- KLiAl2Sb2 [P-6m2]: r2SCAN+rVV10 volume per atom 27.4 Å³ per atom
- tetragonal ThPt2Si2 [I4/mmm, no. 139]: DFT (r2SCAN) volume per atom 18.0 Å³ per atom
- K2PdH3 [Cmcm]: r2SCAN+rVV10 volume per atom 17.3 Å³ per atom
- trigonal ordered LuCuSe0.5S1.5 [P3m1, no. 156]: DFT (r2SCAN) volume per atom 20.0 Å³ per atom
- Na2GeSeCl2 [P21/m]: r2SCAN+rVV10 volume per atom 22.6 Å³ per atom
- monoclinic Y2WRuB4 [P2_1/m, no. 11]: DFT (r2SCAN) volume per atom 12.8 Å³ per atom
- Zn2Se7 [C2]: r2SCAN+rVV10 volume per atom 24.9 Å³ per atom
- rhombohedral BiGeSbSe4 [R3m, no. 160]: r2SCAN+rVV10 volume per atom 26.3 Å³ per atom
- Hf6Be22B [Fm-3m]: DFT (r2SCAN) volume per atom 10.7 Å³ per atom
- hexagonal Cs3AgO [P6_3/mmc, no. 194]: DFT (r2SCAN) volume per atom 40.6 Å³ per atom
- triclinic CsZrIBr6 [P-1, no. 2]: r2SCAN+rVV10 volume per atom 35.3 Å³ per atom
- hexagonal NbRhSb [P6_3mc, no. 186]: DFT (r2SCAN) volume per atom 17.9 Å³ per atom
- tetragonal CaIn2Pb [P4/mmm, no. 123]: DFT (r2SCAN) volume per atom 27.1 Å³ per atom
- cubic CaYRh4 [F-43m, no. 216]: DFT (PBE) volume per atom 17.9 Å³ per atom
- hexagonal LiMgRh [P-6m2, no. 187]: optB88-vdW volume per atom 14.7 Å³ per atom
- tetragonal NaCuZnTe2 [I-4m2, no. 119]: r2SCAN+rVV10 volume per atom 24.8 Å³ per atom
- cubic Li2MgH4 [Fd-3m, no. 227]: hybrid DFT (HSE06) volume per atom 9.4 Å³ per atom
- MgMoPt [F-43m]: DFT (r2SCAN) volume per atom 18.4 Å³ per atom
- CaC2-type lutetium dicarbide [I4/mmm, no. 139]: r2SCAN+rVV10 volume per atom 12.6 Å³ per atom
- Zn(NO3)2 [R-3]: r2SCAN+rVV10 volume per atom 11.0 Å³ per atom
- tetragonal CuGaCl4 [P-42c, no. 112]: r2SCAN+D4 volume per atom 24.0 Å³ per atom; vs expt.: volume 24.90 Å³/atom (288 K, diffraction)
- CuPaCl6 [R-3]: DFT (r2SCAN) volume per atom 25.9 Å³ per atom
- orthorhombic CsCuS [Cmcm, no. 63]: hybrid DFT (HSE06) volume per atom 34.6 Å³ per atom
- orthorhombic VP3 [Pnma, no. 62]: DFT (r2SCAN) volume per atom 14.6 Å³ per atom
- rhombohedral Li2ZrTeO6 [R3, no. 146]: DFT (r2SCAN) volume per atom 10.7 Å³ per atom; vs expt.: volume 10.69 Å³/atom (diffraction)
- triclinic CaSeO2 [P-1, no. 2]: optB86b-vdW volume per atom 16.6 Å³ per atom
- tetragonal TlICl [P4/nmm, no. 129]: r2SCAN+rVV10 volume per atom 36.5 Å³ per atom
- monoclinic MgPd(SO4)2 [P2_1/c, no. 14]: DFT (r2SCAN) volume per atom 11.6 Å³ per atom
- W2CrB4 [Immm]: DFT (r2SCAN) volume per atom 9.3 Å³ per atom
- Sb2S2ICl [Pmc21]: HSE06+D3 volume per atom 25.9 Å³ per atom
- orthorhombic strontium iodide (SrI2) [Pca2_1, no. 29]: r2SCAN+rVV10 volume per atom 41.8 Å³ per atom; vs expt.: SrI2 (Pbca): volume 41.18 Å³/atom (diffraction)
- tetragonal CoPtP [P4/nmm, no. 129]: DFT (r2SCAN) volume per atom 12.5 Å³ per atom